{"compound": "wurtzite MgTe", "method": "PBE0@PBE", "calculated direct gap E_g,dir [eV]": 3.819, "experimental value": "band gap = 3.49 eV (β, wurtzite, direct)"}
{"compound": "Hf4In2BO", "space_group": "P-3m1, no. 164", "method": "r²SCAN", "calculated E_g [eV]": 0.00}
{"compound": "PdAuGe2", "space_group": "Pmn21, no. 31", "method": "SCAN", "mean atomic volume [Å^3/atom]": 17.3}
{"compound": "delafossite ScCuO2", "space_group": "R-3m, no. 166", "method": "rigid-ion Morse (force field)", "mean atomic volume [Å^3/atom]": 12.7, "experimental value": "volume = 12.75 Å³/atom (diffraction)"}
{"compound": "BaLaZr2O6", "space_group": "Fm-3m, no. 225", "method": "GGA-PBE", "remark": "doubtful", "density of electronic states g(E) within roughly 0.2 eV on either side of the Fermi level [states/eV per atom]": 0.363}
{"compound": "LiPF6", "space_group": "R-3, no. 148", "system": "biaxially strained by +1% in the (0001) plane", "method": "GGA-PBE", "low-frequency dielectric constant": 6.7}
{"compound": "B1 ScN", "system": "+2% biaxial strain in (001), no Poisson relaxation", "method": "GGA-PBE", "lowest zone-center optical phonon frequency (negative if imaginary) [cm⁻¹]": 218.2}
{"compound": "Sc2InN3", "space_group": "C2/m, no. 12", "system": "biaxially strained by +1.6% in the (001) plane", "method": "PET-OMAD-S (machine-learned potential)", "mean atomic volume [Å^3/atom]": 11.9}
{"compound": "Sr2HfSnO6", "space_group": "P4/mbm", "method": "SevenNet-l3i5+D3(BJ) (machine-learned potential)", "E_form [eV atom⁻¹]": -2.92}
{"compound": "CaCdCl4", "space_group": "P2/m", "method": "PBE+D3(BJ)", "low-frequency dielectric constant": 6.3}
{"compound": "PbSi3C3Sn", "space_group": "P3m1, no. 156", "method": "optB88-vdW", "density of electronic states g(E) within roughly 0.4 eV on either side of the Fermi level [states/eV per atom]": 0.200}
{"compound": "alpha-quartz-type BeF2", "method": "GGA-PBEsol", "lowest zone-center optical phonon frequency (negative if imaginary) [cm⁻¹]": 87.02, "average ε_∞": 1.832, "orientationally averaged refractive index in the long-wavelength limit": 1.354, "optical birefringence (extraordinary minus ordinary)": 0.003, "experimental value": "BeF2 (amorphous, glass): refractive index = 1.27 (at 589 nm)"}
{"compound": "KScHf2O6", "space_group": "Amm2, no. 38", "method": "SCAN", "remark": "doubtful: it includes the strain energy of another functional's geometry", "E_form [eV atom⁻¹]": -3.46}
{"compound": "InGaZnO4", "space_group": "R3m", "system": "+0.75% biaxial strain in the (0001) plane", "method": "PET-OMAD-S (machine-learned potential)", "mean atomic volume [Å^3/atom]": 11.8}
{"compound": "WS2", "space_group": "Fd-3m, no. 227", "system": "lattice parameters set to SnS2 values", "method": "GGA-PBEsol", "remark": "doubtful", "density of electronic states g(E) within roughly 0.4 eV on either side of the Fermi level [states/eV per atom]": 1.113}
{"compound": "In2GaAl2P5", "space_group": "Cm", "system": "-3% biaxial strain in the (001) plane", "method": "mBJ", "electron effective mass m* [m0]": 0.39}
{"compound": "rhombohedral Bi", "space_group": "R-3m", "system": "at 4.5 GPa", "method": "SevenNet-l3i5 (machine-learned potential)", "mean atomic volume [Å^3/atom]": 33.4, "experimental value": "Bi (R-3m) at ambient pressure: volume = 35.38 Å³/atom (diffraction)"}
{"compound": "FeNbO2S2", "space_group": "Pm, no. 6", "system": "P = 8 GPa", "method": "GGA-PBEsol", "magnetization M [μ_B/atom]": 0.12}
{"compound": "MgCdZnO3", "space_group": "P-3m1", "system": "P-3m1 order with 0% unlike pairs", "method": "SevenNet-l3i5 (machine-learned potential)", "energy relative to the P3m1 ordering [meV per atom]": 2.055}
{"compound": "Al4PAs3", "space_group": "Amm2", "system": "-2.4% biaxial strain in the (001) plane", "method": "GGA-PBE", "mean atomic volume [Å^3/atom]": 22.2}
{"compound": "HgGe2Br6", "space_group": "P-3m1", "method": "vdW-DF", "mean atomic volume [Å^3/atom]": 31.7}
{"compound": "NaNbS2", "space_group": "P63/mmc, no. 194", "system": "lattice parameters set to NaNbSe2 values", "method": "GGA-PBEsol", "calculated direct gap E_g,dir [eV]": 0.941}
{"compound": "rock-salt LuS", "method": "PBE+D3(BJ)", "mean atomic volume [Å^3/atom]": 18.8, "experimental value": "volume = 19.12 Å³/atom (diffraction)"}
{"compound": "WMo3S8", "space_group": "Pmm2", "method": "MACE-MPA-0+D3(BJ) (machine-learned potential)", "lowest zone-center optical phonon frequency (negative if imaginary) [cm⁻¹]": 22.52}
{"compound": "YScGaN3", "space_group": "Cm, no. 8", "system": "biaxially strained by +4.5% in the (001) plane", "method": "PET-MAD-S 1.6+D3(BJ) (machine-learned potential)", "energy difference ΔE with respect to the unstrained lattice [meV per atom]": 48.55, "direction-averaged in-plane stress σ_ip (positive for tension) [GPa]": 13.23}
{"compound": "TaRuRhCo", "space_group": "Pmmm", "method": "PET-OMat-S (machine-learned potential)", "E_form [eV atom⁻¹]": -0.32}
{"compound": "wurtzite AlP", "space_group": "P63mc", "method": "MACE-MPA-0 (machine-learned potential)", "remark": "without LO-TO splitting", "highest-frequency Γ mode without LO–TO splitting [cm⁻¹]": 397}
{"compound": "GeSi4C", "space_group": "P3m1", "method": "MACE-MPA-0 (machine-learned potential)", "E_form [eV atom⁻¹]": 0.28}
{"compound": "Cs2PtC2", "space_group": "P-3m1, no. 164", "system": "+1.5% uniaxial deformation along [0001]", "method": "GGA-PBEsol", "lowest zone-center optical phonon frequency (negative if imaginary) [cm⁻¹]": 27.54, "average ε_∞": 6.827, "orientationally averaged refractive index in the long-wavelength limit": 2.613}
{"compound": "ordered Rb0.5K0.5LaTe2", "space_group": "C2/m, no. 12", "method": "PET-OMat-S+D3(BJ) (machine-learned potential)", "mean atomic volume [Å^3/atom]": 38.7}
{"compound": "PbSiGe2", "space_group": "R3m, no. 160", "system": "biaxially strained by -1% in the (11-20) plane", "method": "GGA-PBE", "remark": "doubtful: the k-mesh, or the interpolation on it, may be too coarse", "density of electronic states g(E) within roughly 0.2 eV on either side of the Fermi level [states/eV per atom]": 0.144, "mean Fermi speed [10⁵ m/s]": 5.942}
{"compound": "Li3Hg2SbO6", "space_group": "C2/m, no. 12", "method": "PET-OMat-S (machine-learned potential)", "mean atomic volume [Å^3/atom]": 12.3}